DFT results

Neutral V_Se (site 3 of 3) in TiSn2S3Se3 (P3m1, No. 156) (36-atom supercell, elemental reference states) was studied in r²SCAN (remark: doubtful: it includes the strain energy of another functional's geometry), where its ΔEf equals 1.46 eV.
A (0 1 0)-oriented surface of CrAs (chromium arsenide) (Pnma, No. 62) (7.2 Å thin film) was studied in PBE, where its near-Fermi-level density of states (DOS, window half-width ≈ 0.4 eV) equals 0.669 states/eV per atom, its electron spin polarization in an energy window around EF equals 42.15 % and its largest single-site spin moment (m_max) equals 2.736 Bohr magnetons.
Within LAK, Bi_Sn in C15b MgCu4Sn (1/4 substitution) is found to have a near-Fermi-level density of states (DOS, window half-width ≈ 0.4 eV) of 0.169 states/eV per atom.
Au_Pd (next to 5 Pd and 5 Ti) in Ti3Pd5 (P4/mmm, No. 123) (1/20 substitution) was studied in PBE, where its near-Fermi-level density of states (DOS, window half-width ≈ 0.4 eV) equals 0.794 states/eV per atom.
Within PBE, neutral Cd_Hg in Cd2HgS2Se (P3m1, No. 156) (simulation box of 24 atoms) is found to have an average nearest-neighbor outward relaxation at the defect site of -0.029 angstrom and a max. displacement of host atoms of 0.034 angstrom.
Within PBE+D3(BJ), Al2Ga6Te3Se3S2 (Pm, No. 6) is found to have a formation enthalpy of -0.50 eV atom⁻¹.
A neutral I-on-Hg antisite in MgHgI4 (P21/m) (24-atom cell) was studied in PBE+D3(BJ), where its average nearest-neighbor outward relaxation at the defect site equals 0.163 angstrom and its max. displacement of host atoms equals 0.917 angstrom.
Within PBEsol, ordered Sn0.5Ge0.5O2 (Cmmm, No. 65) is found to have a computed band gap Eg of 0.96 eV.
MoSi4C5 (P3m1) was studied in LAK (remark: doubtful: the average over energy may be far from the value at the Fermi level itself, and can even change the other way), where its near-Fermi-level density of states (DOS, window half-width ≈ 0.4 eV) equals 0.206 states/eV per atom.
Ga substituting for Ge (next to 3 Ge and 1 Si) in Ge5SiC2 (P3m1) (1 in 20) was studied in PBE+D3(BJ) (remark: doubtful: it includes the strain energy of another functional's geometry), where its substitution energy E_sub equals -0.19 eV.
Within HSE06, neutral Al_As (site 1 of 2) in Al6SbAs5 (P31m, No. 157) (simulation box of 36 atoms) (remark: doubtful) is found to have a computed largest energy gap near the Fermi level of 0.926 eV and a total spin moment ms of the cell of 2 Bohr magnetons.
Within PBEsol, Zn6SeSTe4 (C2, No. 5) is found to have a CBM effective mass of 0.10 m_0.
Within PBE, a freestanding sheet of SnGeSeTe (Pmc21, No. 26) (N = 3 layers) is found to have a computed minimum direct band gap of 0.840 eV.
Pb2SnTiO6 (Pm, No. 6) was studied in PBE, where its cell parameter a equals 3.875 angstrom, its lattice parameter b equals 7.747 angstrom and its c lattice constant equals 4.959 angstrom.
Within SevenNet-l3i5 (machine-learned potential), a (0 0 1)-oriented surface of pyrite-type palladium diselenide (6.2 Å thin film) is found to have a surface energy per unit area of 0.03 J m-2.
A (110)-oriented slab of RhPd (thickness ≈ 8 Å, indexed as {100} in the underlying cubic cell, Pt substituted for the outermost Pd) was studied in PBEsol, where its ⟨dNN⟩ equals 2.668 angstrom, its separation of the outermost nuclei along the surface normal equals 5.722 angstrom and its dNN between a substituted site and the rest of the film equals 2.665 angstrom.
GeP (germanium phosphide) (C2/m, No. 12) was studied in PBE+D3(BJ), where its cell parameter a equals 14.46 angstrom, its lattice parameter b equals 3.678 angstrom, its c lattice constant equals 8.972 angstrom, its ρ_calc equals 4.364 g/cc, its ⟨dNN⟩ equals 2.363 angstrom and its cell angle beta (conventional cell) equals 97.42 degrees. Measurements on it find a = 15.14, b = 3.638, c = 9.19 Å (on the paper's own axes). Measurements on GeP (tetragonal high-pressure phase (distorted NaCl), quenched, I4mm) find a density of 4.9 g/cm³ (X-ray density).
A (0 1 0)-oriented surface of TiVSi4 (P21/m, No. 11) (7.1 Å thin film) was studied in LDA (VWN) (remark: doubtful: it includes the strain energy of another functional's geometry), where its surface energy per unit area equals 1.86 J m-2.
A (1 0 0)-oriented surface of Ir2Co (Immm, No. 71) (4.0 Å thin film) was studied in PBEsol, where its computed band gap Eg equals 0.00 eV.
A (11-20)-oriented surface of tr6-calcium disilicide (7.7 Å thin film) was studied in PW91, where its near-Fermi-level density of states (DOS, window half-width ≈ 0.2 eV) equals 0.307 states/eV per atom.
Within r2SCAN+rVV10, neutral Pt_Si (6-fold site) in Pt2Si3 (P63/mmc, No. 194) (simulation box of 30 atoms) is found to have a near-Fermi-level density of states (DOS, window half-width ≈ 0.4 eV) of 0.283 states/eV per atom.
A (0 0 1)-oriented surface of MgO (magnesia) (12.7 Å thin film) was studied in PBE+D3(BJ), where its computed minimum direct band gap equals 3.625 eV. Experimentally, bulk MgO (Fm-3m) has a band gap of 7.7 eV (direct, optical).
Neutral V_Mg (site 1 of 2) in SrMg2 (P63/mmc, No. 194) (magnesium-rich, 36 atoms/cell) was studied in AM05 (remark: doubtful: it includes the strain energy of another functional's geometry), where its ΔEf equals 0.95 eV.
Zr3TaC4 (Pm-3m, No. 221) was studied in MACE-MPA-0 (machine-learned potential), where its highest phonon frequency at q = 0 for the cell used in the calculation equals 581.7 cm⁻¹ and its mixing enthalpy with respect to Fm-3m TaC and Fm-3m ZrC equals -6.795 meV per atom.
Within r²SCAN, Ta2NbN3 (P-62c) is found to have a near-Fermi-level density of states (DOS, window half-width ≈ 0.4 eV) of 0.099 states/eV per atom.
TeSe (P4/mmm, No. 123) was studied in PBEsol (remark: doubtful), where its enthalpy of mixing ΔH_mix with respect to pure Cmmm tellurium and Cmmm selenium equals -3.554 meV per atom.
Within r2SCAN+D3(BJ), a freestanding sheet of ordered In0.5Ga0.5O (R3m, No. 160) (N = 4 layers) (remark: doubtful) is found to have a work function Φ of 5.18 eV.
SnGeSe2 (Pmc21) was studied in MS2 (remark: doubtful: it includes the strain energy of another functional's geometry), where its formation enthalpy equals -0.29 eV atom⁻¹.
A freestanding sheet of Sn2AsBr (Pmn21, No. 31) (N = 2 layers) was studied in HSE06, where its computed band gap Eg equals 0.80 eV.
Within PW91, a (0 0 1)-oriented surface of B20 cobalt monosilicide (P213, No. 198) (8.9 Å thin film) (remark: doubtful: it includes the strain energy of another functional's geometry) is found to have a surface energy per unit area of 1.84 J m-2.
Within MACE-MPA-0 (machine-learned potential), the (010) surface of RuCuBC (Amm2) (5.3 Å film) is found to have a surface energy per unit area of 1.40 J m-2.
A (0 0 1)-oriented surface of villiaumite (sodium fluoride) (11.6 Å thin film) was studied in revPBE+D3(BJ), where its electron affinity (EA) equals 1.00 eV.